{"compound": "Sn3GeSi2N8", "space_group": "Pm, no. 6", "system": "-3.6% isotropic strain within the (001) plane", "method": "PBE+D3", "remark": "doubtful", "mh* (harmonic average over directions) [m₀]": 1.495}
{"compound": "Sb2Te3", "space_group": "R-3m", "system": "at 6 GPa", "method": "PBE+D3(BJ)", "unit-cell parameter a [Å]": 4.128, "cell length c [Å]": 28.82, "D_calc [g/cm3]": 7.338, "average nearest-neighbor distance [Å]": 2.967, "shortest Sb–neighbor distance in the first coordination shell [Å]": 2.944, "distance from Sb to its farthest first-shell neighbor [Å]": 3.061, "observed": "Sb2Te3 (R-3m) at ambient pressure: a = 4.271, c = 30.459 Å (single crystal, single-crystal XRD), density 6.44 g/cm³ (298 K)"}
{"compound": "cubic potassium cadmium fluoride", "method": "PBE", "D_calc [g/cm3]": 3.886, "average nearest-neighbor distance [Å]": 2.418, "unit-cell parameter a [Å]": 4.467, "mean distance d_avg of the 6 nearest atoms from the Cd site [Å]": 2.233}
{"compound": "TaMoSe2Te2", "space_group": "P-6m2", "method": "rev-vdW-DF2", "D_calc [g/cm3]": 8.134, "average nearest-neighbor distance [Å]": 2.680, "unit-cell parameter a [Å]": 3.459, "cell length c [Å]": 13.59, "mean distance d_avg of the 6 nearest atoms from the Ta site [Å]": 2.784}